DFT results

FeCo4Mn (P6/mmm) was studied in rVV10, where its theoretical band-gap energy equals 0.00 eV.
Co4Pt5 (#139) was studied in rVV10, where its theoretical band-gap energy equals 0.00 eV.
BaP10Si7 (#1) (under biaxial strain of +1.6% in the (001) plane, other dimensions fixed) was studied in DFT-HSE06, where its theoretical band-gap energy equals 1.49 eV.
Within MS-PBEl, Cr3Ni (Pm-3n) (+1% biaxial strain in the (001) plane) is found to have a theoretical band-gap energy of 0.00 eV.
Within DFT-HSE06, AsFHfO4 (#12) is found to have a theoretical band-gap energy of 6.75 eV.
Bi4Se7Si (#164) was studied in PBE0-1/3+SOC, where its theoretical band-gap energy equals 0.92 eV.
Within HSEsol, Ag3PS4 (#215) is found to have a theoretical band-gap energy of 1.01 eV. In the lab, Ag3PS4 (Pmn21) shows an optical gap of 2.43 eV (at room temperature, by diffuse reflectance).
Within DFT-PBEsol, GaIrRhTi (#119) is found to have a theoretical band-gap energy of 0.00 eV.
Within DFT-HSE06, FePd5Sb (#123) is found to have a theoretical band-gap energy of 0.00 eV.
Sr2RuSe4 (I4/mmm) was studied in HSEsol, where its theoretical band-gap energy equals 0.00 eV.
Within TPSSh, AuCs4H3 (#69) (Fmm2 ordering) is found to have a theoretical band-gap energy of 2.65 eV.
Within r2SCAN+rVV10, C2Ca (#2) is found to have a theoretical band-gap energy of 1.65 eV.
Within DFT-HSE06, beta-Ge2Mo (#139) (ε_[110] = +1.6%, uniaxial) is found to have a theoretical band-gap energy of 0.00 eV. When unstrained Ge2Mo (phase not stated) is measured, the band gap is 0 eV (metallic, no gap).
ClMgSbTe2 (#12) was studied in DSH, where its theoretical band-gap energy equals 1.96 eV.
ordered HgS0.4Se0.2Te0.4 (#12) was studied in DFT-PBEsol, where its theoretical band-gap energy equals 0.00 eV.
MgCu4Sn-type LuMgNi4 was studied in HSEsol, where its theoretical band-gap energy equals 0.00 eV.